Compound  Space group  Case  Functional  V/N [A^3/atom]  measured
ordered Zn0.75Cd0.25S0.25Se0.5Te0.25  #1  uniaxially strained by -0.8% along [001]  r²SCAN  24.6  -
ordered Mg0.5Zn0.5O  #141  -  r²SCAN  9.5  -
Hf5Mg intermetallic  #123  -  GGA-PBEsol  21.7  -
palladium telluride PdTe  #160  -  OFR2  22.2  PdTe (P63/mmc): volume = 21.17 Å³/atom (diffraction)
zinc nickel hydride ZnNiH3  #221  -  PET-OMat-S (machine-learned potential)  7.3  -
W2N  P63/mmc  -  r²SCAN  12.1  -
PdSn intermetallic  #194  -  HSE  20.0  PdSn (Pnma): volume = 18.74 Å³/atom (diffraction)
ordered V2BSn0.5Ge0.5  #187  -  HSE  12.8  -
Sc3RhZn2 intermetallic  #123  -  HSE  18.0  -
LaSeF  #63  -  GGA-PBEsol  26.0  -
rhodium copper silicide Rh2CuSi  #71  -  PET-OMat-S (machine-learned potential)  12.8  -
ScMgAu2 intermetallic  #123  -  HSE  18.8  -
calcium rhodium zinc silicide CaRh2ZnSi  #107  at p = 5 GPa  PET-MAD-S 1.6 (machine-learned potential)  16.5  -
Ga4GeAs2Se  #121  -  SevenNet-0 (machine-learned potential)  24.0  -
InB4NAs4  #160  -  HSE  14.1  -
BaCaSr4In2O2  I4/mmm  -  vdW-DF3-opt1  27.0  -